Simulation summary

DFT-r2SCAN predicts that RuGe (P6_3/mmc, #194) (initial structure: NiAs type) has a volume per atom of 15.4 Å³ per atom. MACE-MPA-0 (machine-learned potential) gives Pb2Zn2S3Se (P3m1, #156) a heat of formation of -0.53 eV atom⁻¹. As measured, BN (R3m) has a formation enthalpy of -247.6 kJ/mol, or -1.283 eV/atom (r-BN (rhombohedral), 298 K, derived from measured w-BN to r-BN transformation enthalpy, transformation enthalpy calorimetry). DFT (LDA) predicts that r-BN (R3m) has a heat of formation of -1.76 eV atom⁻¹. Measurements on unstrained GaN (F-43m) find a highest zone-centre phonon of 552 cm⁻¹. DFT-PBE gives zinc-blende GaN (F-43m) (-1.2% biaxial strain in the (110) plane) (remark: without LO-TO splitting) a highest Γ-point phonon frequency of 534 1/cm. PW91 gives ZrFe6Si6 (P6/mmm, #191) (remark: not the ground state; doubtful: it includes the strain energy of another functional's geometry) a heat of formation of -0.44 eV atom⁻¹. revPBE predicts that GeScInSe4 (I-4m2, #119) ((001) in-plane biaxial strain of +3%) has a D(E) averaged from about 0.2 eV below to about 0.2 eV above EF of 0.283 states/eV per atom, a strain energy of 16.60 meV/atom and an average in-plane stress (tensile positive) of 2.776 GPa. WC predicts that ZrHfSiGe (Pmm2, #25) has a D(E) averaged from about 0.2 eV below to about 0.2 eV above EF of 0.382 states/eV per atom. DFT-PBE gives LaScMn2O6 (P-3m1) (on the lattice of LuScMn2O6) a D(E) averaged from about 0.2 eV below to about 0.2 eV above EF of 0.111 states/eV per atom, a spin polarization P close to the Fermi level of 24.56 % and a maximum site-projected spin moment of 3.832 μB. In experiments on Ge (diamond, Fd-3m) at ambient pressure, the highest zone-centre phonon is 300.6 cm⁻¹ (Raman). DFT-PBEsol gives BC8 Ge (external pressure of 1 GPa) (remark: without LO-TO splitting) a highest Γ-point phonon frequency of 260 1/cm. DFT-PBEsol predicts that Li8ZrO6 (R-3, #148) (external pressure of 9 GPa) has a volume per atom of 8.2 Å³ per atom. PBEsol+D3(BJ) gives SrHg (Pm-3m, #221) (remark: without LO-TO splitting) a highest Γ-point phonon frequency of 102 1/cm. PW91 predicts that rutile VO2 (P42/mnm) has a D(E) averaged from about 0.2 eV below to about 0.2 eV above EF of 0.518 states/eV per atom, a spin polarization P close to the Fermi level of 97.17 % and a maximum site-projected spin moment of 0.936 μB. PBE+D4 gives Al4TeSe2S (P3m1, #156) a wavenumber of the lowest-lying optical phonon at the Brillouin zone centre (negative if imaginary) of 22.68 1/cm. CHGNet 0.3.0 (machine-learned potential) gives TaNbC2 (P-6) (-2.4% biaxial strain in the (0001) plane) a volume per atom of 12.0 Å³ per atom. PBE+U gives NaGd4FeO8 (Cmmm, #65) a cell parameter a of 5.525 Å, a b-axis length of 12.05 Å and a c-axis length of 5.557 Å. DFT (LDA) gives MgSn2Zn3Se6 (P31m, #157) a mass density of 4.975 g/cm3, an average distance from each atom to its closest neighbor of 2.490 Å, a cell parameter a of 6.890 Å, a c-axis length of 7.564 Å and a Sn-site bond length averaged over the 4 nearest neighbours of 2.840 Å. DFT-PBEsol gives a sheet of SnGeBi4Te8 (-1% uniaxial strain along a shortest lattice vector) a strain energy of 0.612 meV/atom and a 2D uniaxial stress σ (positive in tension) of -0.779 N/m. DFT-PBE predicts that a nanosheet of MoSSe has a cell parameter a of 3.252 Å, an average distance from each atom to its closest neighbor of 2.459 Å and a height difference Δz between the highest and lowest atoms of 3.233 Å. DFT-PBEsol predicts that B2 MgSc (uniaxial strain ∥ [110]: +2%, transverse dimensions constant) (remark: without LO-TO splitting) has a highest Γ-point phonon frequency of 267 1/cm. DFT-PBEsol gives AlGaPAs (Pmc2_1, #26) a wavenumber of the lowest-lying optical phonon at the Brillouin zone centre (negative if imaginary) of 68.82 1/cm. DFT-PBEsol predicts that Ca3ZnF8 (Cmmm, #65) has a volume per atom of 14.6 Å³ per atom. DFT-r2SCAN gives Y3Hf3CoHg2 (Amm2) (-2.4% uniaxial strain along [010]) a D(E) averaged from about 0.2 eV below to about 0.2 eV above EF of 1.165 states/eV per atom. EAM (force field) gives Co3Cu4Al (P3m1, #156) a bulk modulus B0 of 102 GPa. MACE-MPA-0 (machine-learned potential) predicts that Li2ZnSnS4 (I-4, #82) has a bulk modulus B0 of 38 GPa.